Ta2O5 (Cmmm), pressurized to 1.5 GPa | vdW-DF2 | V/N 14.4 Å3/atom; vs lab value: Ta2O5 (Pmmm) at ambient pressure: volume = 12.73 Å³/atom (diffraction)
ordered Ba1.5Ca0.5Mg (P4/mmm) | AM05 | V/N 43.8 Å3/atom
Mg2CdZn2O5 (R3m) | HSE06 | V/N 12.7 Å3/atom
TaSnSe2 (P-6m2) | HSE06 | V/N 23.4 Å3/atom
SrIn2I4 (C2/m), pressurized to 4 GPa | PBEsol | V/N 32.1 Å3/atom
RbCa2Cl5 (Immm) | mBEEF | V/N 28.3 Å3/atom
Cu3Al5 (P-6m2) | BEEF-vdW | V/N 14.5 Å3/atom
RbIn4I5 (I4/m) | SevenNet-l3i5 (machine-learned potential) | V/N 45.1 Å3/atom
SrRuNi (Imma) | r²SCAN | V/N 17.9 Å3/atom
Be3HgS3Se (P3m1) | B3LYP | V/N 18.2 Å3/atom
YNi4Ga (Cmmm) | PET-OMat-S (machine-learned potential) | V/N 14.1 Å3/atom
Ti2NbMoAl4 (Pmmm) | r²SCAN | V/N 15.9 Å3/atom
δ-Sb2Te, biaxial ε∥ = -0.75%, (10-10) plane | vdW-DF-cx | V/N 31.4 Å3/atom
plattnerite (PbO2), biaxial ε∥ = +2.4%, (100) plane | HSE06 | V/N 14.0 Å3/atom; vs lab value: unstrained PbO2 (P42/mnm): volume = 13.87 Å³/atom (diffraction)
TbZnSn2 (P4/nmm) | SevenNet-0 (machine-learned potential) | V/N 23.7 Å3/atom
Pt5Ag (Cmmm) | r²SCAN | V/N 15.5 Å3/atom
MgCd3SSe3 (R3m), +1% biaxial strain in the (0001) plane | r²SCAN | V/N 27.6 Å3/atom
HfMoTiN3 (P-3m1) | HSEsol | V/N 10.1 Å3/atom
Y2ZnIn (P4/mmm), [001] axis strained uniaxially by +2.4% | MS0 | V/N 24.6 Å3/atom
Ba2HfTiRh2P4 (C222) | HSE06 | V/N 21.2 Å3/atom
In3GaP3As (Pm) | PET-MAD-S 1.6 (machine-learned potential) | V/N 24.9 Å3/atom
VRu (P4/mmm) | rMS-RPBEl | V/N 13.4 Å3/atom; vs lab value: volume = 13.55 Å³/atom (diffraction)
MgZn2Se2Te (Cmc21) | r²SCAN | V/N 25.9 Å3/atom
NbMoSe2Te2 (P3m1) | rVV10 | V/N 24.8 Å3/atom